Calculated properties

At the DFT (r2SCAN) level, GaAl2Sb2As in P3m1, No. 156 (+3% (10-10) biaxial strain) shows a lowest optical phonon frequency at Γ (imaginary shown as negative) of 48.82 cm^-1. When MgSiP2 (chalcopyrite, I-42d) is measured, the density is 2.3 g/cm³ (298 K, X-ray). At the DFT (PBEsol) level, magnesium silicon diphosphide in Pna21, No. 33 shows a crystallographic density Dx of 2.278 g/cm3, a mean nearest-neighbor separation of 2.311 angstrom, a lattice constant a of 6.548 angstrom, a cell parameter along the b axis of 8.051 angstrom, a unit-cell edge length c of 6.324 angstrom and a P-site bond length averaged over the 4 nearest neighbours of 2.394 angstrom. At the DFT (PBEsol) level, PbHg2S2Se in P3m1, No. 156 (remark: doubtful: the gap is so narrow that the bands may be inverted) shows an electron effective mass of 0.08 mₑ. At the WC level, NiCdTi2O6 in R3, No. 146 shows a total magnetic moment per atom of 0.2 μB/atom. At the PW91 level, a sheet of MoSeTe (remark: doubtful) shows an ionisation energy of 4.8 eV. At the PBE+D3(BJ) level, As8Se3S in P3m1, No. 156 shows a crystallographic density Dx of 5.745 g/cm3, a mean nearest-neighbor separation of 2.583 angstrom, a lattice constant a of 3.693 angstrom, a unit-cell edge length c of 21.25 angstrom and an average distance from the As site to its first coordination shell of 2.710 angstrom. According to DFT (PBEsol), ZrOS in P213 (+2.25% biaxial strain in the (001) plane, other dimensions held) has a directional harmonic mean hole mass ⟨1/mh*⟩⁻¹ of 0.649 mₑ and a direction-averaged in-plane stress σip (positive for tension) of 6.533 GPa. At the AM05 level, BaSrHf2O6 in P4/mmm (-2% uniaxial strain along [001]) shows an electron effective mass of 0.46 mₑ. According to PET-OMat-S (machine-learned potential), Ta2NbCN2 in Imm2, No. 44 (-1% (001) biaxial strain) has a strain energy Es of 4.107 meV atom⁻¹ and a direction-averaged in-plane stress σip (positive for tension) of -5.681 GPa. As measured, unstrained NaNO3 (R-3c) has a volume of 12.48 Å³/atom (293 K, diffraction). At the DFT (PBE) level, nitratine (nitrate of soda) in R-3c, No. 167 (-2% (0001) biaxial strain) shows an atomic volume of 13 Å3/atom. At the DFT (PBEsol) level, BaYCu2O5 in P4/mmm, No. 123 shows an average DOS within approximately ±0.2 eV of the Fermi level of 0.450 states/eV per atom. At the GLLB-SC level, GaB3N3P in Pmm2, No. 25 (at a pressure of 4 GPa) shows a calculated Eg of 2.6 eV. According to DFT (PBE), cubic perovskite strontium hafnium oxide has a total energy with respect to the I4/mcm structure of 30.72 meV atom⁻¹. According to PET-MAD-S 1.6 (machine-learned potential), PdPtCo2O4 in P2/m (+1.5% biaxial strain in the (010) plane) has an atomic volume of 10 Å3/atom. At the PET-OMAD-S (machine-learned potential) level, Ti2PtPdSi2 in Pmn21, No. 31 shows an atomic volume of 14 Å3/atom. According to rSCAN, LiScSe2 in Imma, No. 74 has an electron effective mass of 0.44 mₑ. At the DFT (PBE) level, α-MnS in Fm-3m (remark: not the ground state) shows a total magnetic moment per atom of 2.3 μB/atom. At the PET-OMAD-S (machine-learned potential) level, In2TeS in R-3m shows a lowest optical phonon frequency at Γ (imaginary shown as negative) of 77.03 cm^-1. At the PET-MAD-S 1.6 (machine-learned potential) level, SnPb2S3 in Immm, No. 71 (+1.5% (001) biaxial strain) (remark: without LO-TO splitting) shows a highest phonon wavenumber at q = 0 (without LO–TO splitting) of 209 cm^-1. According to DFT (r2SCAN), K6OBr4 in R-3c, No. 167 has an atomic volume of 32 Å3/atom. According to DFT (PBE), FeCoPd2B4 in Pm, No. 6 has an average DOS within approximately ±0.2 eV of the Fermi level of 0.301 states/eV per atom. Experiment gives unstrained KMgF3 (Pm-3m) a density of 3.2 g/cm³. At the DFT (PBEsol) level, cubic perovskite potassium magnesium trifluoride (+1% (001) biaxial strain) shows a crystallographic density Dx of 3.113 g/cm3, a mean nearest-neighbor separation of 2.163 angstrom, a distance from magnesium to the closest atom in its first coordination shell of 1.982 angstrom, a d_max from Mg to its first coordination shell of 2.013 angstrom and an out-of-plane strain ε⊥ for the (001) orientation of -0.546 %. At the DFT-LDA level, Hg3STe2 in P3m1, No. 156 (-0.75% [0001] uniaxial strain) shows a calculated Eg of 0.0 eV. According to PET-MAD-S 1.6 (machine-learned potential), a sheet of Hf3ZrSe8 (uniaxially strained by +6% along a shortest lattice vector) has a strain energy Es of 26.37 meV atom⁻¹ and a 2D uniaxial stress σ (positive in tension) of 3.341 N/m.